Computed values

LiNi7O8 (Cmmm, #65) by r2SCAN meta-GGA → shear modulus 98 GPa, Young's modulus 253 GPa
half-Heusler LiCdSb by r2SCAN meta-GGA → shear modulus 26 GPa, Young's modulus 64 GPa
Ca2AuBi (Fm-3m, #225) by r2SCAN+rVV10 → shear modulus 28 GPa, Young's modulus 71 GPa
Hg2Ni3TeO8 (P2/c, #13) by r2SCAN+U → shear modulus 26 GPa, Young's modulus 71 GPa
NaBiW2O8 (P-1, #2) by r2SCAN meta-GGA → shear modulus 30 GPa, Young's modulus 77 GPa
Mg3H4O (P3m1) by r2SCAN+rVV10 → shear modulus 24 GPa, Young's modulus 58 GPa
NaYZn2Te4 (P-3m1, #164) by r2SCAN+rVV10 → shear modulus 19 GPa, Young's modulus 50 GPa
BaLaScZrO6 (Pmc21, #26) by r2SCAN meta-GGA → shear modulus 86 GPa, Young's modulus 219 GPa
AlReO4 (Cmmm, #65) by r2SCAN meta-GGA → shear modulus 137 GPa, Young's modulus 347 GPa
LiTaIrAl (F-43m, #216) by r2SCAN meta-GGA → shear modulus 109 GPa, Young's modulus 275 GPa
Li4Au2InSn (P4/mmm) by r2SCAN meta-GGA → shear modulus 16 GPa, Young's modulus 43 GPa
ZnGa2ON2 (P3m1, #156) by r2SCAN+rVV10 → shear modulus 80 GPa, Young's modulus 210 GPa
Cs2PbGe (I-42d) by r2SCAN meta-GGA → shear modulus 7 GPa, Young's modulus 17 GPa
Si2Te3 (C2) by r2SCAN meta-GGA → shear modulus 8 GPa, Young's modulus 20 GPa
Ba2TaVO6 (I4/mmm) by r2SCAN+U → shear modulus 103 GPa, Young's modulus 256 GPa
Sr7Ru3O13 (Pbam, #55) by r2SCAN meta-GGA → shear modulus 64 GPa, Young's modulus 167 GPa
Li2UP2 (P-3m1, #164) by r2SCAN+rVV10 → shear modulus 44 GPa, Young's modulus 106 GPa
Hg3ZnS4 (I-42m) by r2SCAN meta-GGA → shear modulus 19 GPa, Young's modulus 51 GPa
SnO2 (Pnma, #62) by r2SCAN meta-GGA → shear modulus 53 GPa, Young's modulus 130 GPa; vs experimental value: SnO2 (P42/mnm): shear modulus = 101 GPa (single crystal, Voigt-Reuss-Hill average of ultrasonic elastic constants), Young's modulus = 230 GPa (typical, dense ceramic)
Sc4MgTiOs4 (P4/m) by DFT (PBEsol) → shear modulus 63 GPa, Young's modulus 165 GPa
La2Ag2NiO4 (P4/mmm, #123) by r2SCAN meta-GGA → shear modulus 27 GPa, Young's modulus 73 GPa
Ca3Ag4I10 (P-1, #2) by r2SCAN meta-GGA → shear modulus 5 GPa, Young's modulus 13 GPa
Sr2RuC18H18Br6 (P-1, #2) by r2SCAN+rVV10 → shear modulus 29 GPa, Young's modulus 70 GPa
NaSrCa2Nb4O12 (Pm, #6) by r2SCAN meta-GGA → shear modulus 86 GPa, Young's modulus 220 GPa
NdZn3Sn (I4mm, #107) by r2SCAN meta-GGA → shear modulus 40.5 GPa, Young's modulus 103 GPa
Cu5Zn4Al (R-3m) by r2SCAN meta-GGA → shear modulus 46 GPa, Young's modulus 123 GPa
Zr4C3O (Pm-3m, #221) by r2SCAN meta-GGA → shear modulus 173 GPa, Young's modulus 416 GPa
SnGeSe2 (R3m, #160) by r2SCAN+rVV10 → shear modulus 19 GPa, Young's modulus 47 GPa
orthorhombic-I ZrO2 (Pbca, #61) by r2SCAN meta-GGA → shear modulus 95 GPa, Young's modulus 247 GPa; vs experimental value: ZrO2 (monoclinic, P21/c): shear modulus = 96.5 GPa; ZrO2 (phase not stated): Young's modulus = 190 GPa (298 K)
LaGa(BO3)2 (R-3) by r2SCAN meta-GGA → shear modulus 56 GPa, Young's modulus 149 GPa
TlAgBi2SnSe5 (R3m, #160) by r2SCAN+rVV10 → shear modulus 18 GPa, Young's modulus 49 GPa
LaCr3O6 (Cmcm, #63) by r2SCAN+U → shear modulus 68 GPa, Young's modulus 175 GPa